Calculated properties

DFT (r2SCAN) predicts that fluorite-type lanthanum dihydride has a mean atomic volume of 15 Å^3/atom. As measured, it has a volume of 15.17 Å³/atom (diffraction).